Within DFT-r2SCAN, PtCu₂Al₃ intermetallic in Fmm2 is found to have a lattice constant a of 4.647 Å, a lattice constant b of 8.366 Å, a lattice constant c of 8.670 Å, a density of 7.944 g/cm³, a mean distance to the nearest neighbour of 2.441 Å and a shortest distance from Al to its first shell of neighbours of 2.443 Å.
W2SSe3 in P-3m1 was studied in GFN1-xTB (tight binding), where its volume equals 18.4 Å³/atom.
Pb₅C₃Ge₂ in P3m1 was studied in optB88-vdW, where its energy of formation equals 1.05 eV/atom.
Within HSE06@PBE, Li₂TaNbO₆ (lithium tantalum niobium oxide) in R3 (+2.4% biaxial strain in the (0001) plane) is found to have a computed smallest direct gap of 5.400 eV.
Within DFT-PBE, an atomically thin sheet of MoTe₂ (molybdenum telluride) (+0.5% biaxial strain in its plane) is found to have a mean electron mass of 0.54 m_e.
Within DFT-PBEsol, K₂TiO₃ (potassium titanium oxide) in Immm is found to have a shear modulus (Hill average) of 50.74 GPa, a Young's modulus (Hill average) of 123.3 GPa, a Poisson's ratio (Hill average) of 0.215, a longitudinal speed of sound in a polycrystal of 6.225 km/s and a transverse speed of sound in a polycrystal of 3.751 km/s.
A sheet of TiSn2S3Se3 was studied in DFT-r2SCAN, where its mean electron mass equals 0.40 m_e.
alpha-MoSi₂ in I4/mmm was studied in WC, where its volume equals 13.4 Å³/atom. Measurements on it find a volume of 13.42 Å³/atom (diffraction).
Li₂TiGeO₅ in P4/nmm (at 15 GPa) was studied in DFT (LDA), where its mean electron mass equals 1.36 m_e.
Within SCAN, HfSiC₂ in P6₃mc is found to have an energy of formation of -0.16 eV/atom.
Ta₂WCo₉ intermetallic in R3m (+0.75% uniaxial strain along [11-20]) was studied in DFT-PBEsol, where its density of states within about 0.4 eV of the Fermi level equals 0.978 states/eV per atom, its energy relative to the unstrained cell equals 0.747 meV/atom and its uniaxial stress, positive in tension equals 2.857 GPa.
Within AM05, PtNi₄CuAl₆ intermetallic in Pm (+1.5% uniaxial strain along [010], other dimensions held) is found to have a density of states within about 0.4 eV of the Fermi level of 0.334 states/eV per atom.
Within PBEsol+D3(BJ), beta-GaS in P63/mmc is found to have a volume of 20.6 Å³/atom. Measurements on it find a volume of 21.57 Å³/atom (diffraction).
SnSi3Ge4 in I-42m (+3.6% shear strain between [001] and [110]) was studied in DFT-PBEsol (remark: without LO-TO splitting), where its top optical phonon equals 403 cm-1.
La₂Ag₂Ge₃O₁₀ in I4/mmm was studied in MACE-MPA-0+D3(BJ) (machine-learned potential), where its volume equals 12.2 Å³/atom.
Within DFT-PBEsol, Hf₂Zr₃N₅ (hafnium zirconium nitride) in I4/mmm is found to have a density of states within about 0.2 eV of the Fermi level of 0.315 states/eV per atom.
Ge₃C in Cm was studied in DFT-PBE, where its density equals 5.407 g/cm³, its mean distance to the nearest neighbour equals 2.068 Å, its lattice constant a equals 12.10 Å, its lattice constant b equals 3.662 Å, its lattice constant c equals 10.56 Å and its β of the conventional cell equals 115.1 °.
Within DFT-PBEsol, cubic CsPbF₃ in Pm3̄m is found to have a volume of 22.2 Å³/atom. In experiments on CsPbF3 (Pm-3m), the volume is 21.77 Å³/atom (diffraction).
Within DFT-PBEsol, MgCdZn₂O₄ (magnesium cadmium zinc oxide) in Pm is found to have a volume of 12.9 Å³/atom.
alpha-quartz SiO2 in P3221 (+1% biaxial strain in the (0001) plane) was studied in DFT-PBE, where its computed band gap equals 5.62 eV. Experiment gives unstrained SiO2 (quartz, P3121) a band gap of 9.0 eV (approximate).
HfSnSi₂O₈ in I4̄m2 was studied in HSE03, where its computed band gap equals 4.10 eV.
Within DFT-PBE, HfCrN₂ (hafnium chromium nitride) in P4/mmm is found to have a net moment of 0.73 μB/atom.
CuMnSb (copper manganese antimonide) in I4̄m2 (+2% biaxial strain in the (100) plane) was studied in DFT-PBE, where its largest spin moment on one atom equals 3.953 μB, its energy relative to the unstrained cell equals 5.982 meV/atom and its mean in-plane stress, positive in tension equals 2.434 GPa. Experimentally, unstrained CuMnSb (F-43m) has an ordered moment of 3.4 μB (for Mn, 10 K, time-of-flight neutron powder diffraction refinement).
EuSi₄O₉ in P6̄c2 was studied in PBE+U, where its largest spin moment on one atom equals 6.740 μB.
TaTi₃Si₂Ge₂ in Pmmm (-1.5% biaxial strain in the (100) plane) was studied in DFT-PBEsol (remark: doubtful: the average over energy may be far from the value at the Fermi level itself, and can even change the other way), where its density of states within about 0.2 eV of the Fermi level equals 0.608 states/eV per atom.
Within DFT (LDA), rock-salt MgS in Fm-3m (+2% biaxial strain in the (001) plane, other dimensions held) is found to have a computed smallest direct gap of 3.488 eV.
WP (tungsten phosphide) in I4₁md was studied in PET-MAD-S 1.6 (machine-learned potential), where its shear modulus (Hill average) equals 112.4 GPa, its Young's modulus (Hill average) equals 293.7 GPa, its elastic constant C11 equals 412.4 GPa, its elastic constant C12 equals 209.2 GPa, its elastic constant C13 equals 179.7 GPa and its elastic constant C33 equals 337.9 GPa.
Within DFT-PBEsol, Al5InGa2N2As6 in Pm is found to have a volume of 19.6 Å³/atom.
CsBiF₆ (cesium bismuth fluoride) in R3̄ (+1% biaxial strain in the (0001) plane) was studied in DFT-PBE (remark: doubtful), where its lattice constant c equals 8.439 Å. Experimentally, unstrained CsBiF6 (R-3) has c = 8.274 Å (powder X-ray diffraction).
Within MS2, MgCdZnSe₃ (magnesium cadmium zinc selenide) in P3m1 is found to have a hole mass (harmonic mean over directions) of 0.355 m_e.
H₄CoO₂BrCl in Cm (spins ferromagnetic) was studied in DFT-PBE, where its energy of formation equals -0.85 eV/atom.
C15 ScAl₂ in Fd3̄m (-1.5% uniaxial strain along [111]) was studied in DFT-PBEsol, where its density of states within about 0.2 eV of the Fermi level equals 0.605 states/eV per atom, its energy relative to the unstrained cell equals 2.083 meV/atom and its uniaxial stress, positive in tension equals -2.607 GPa.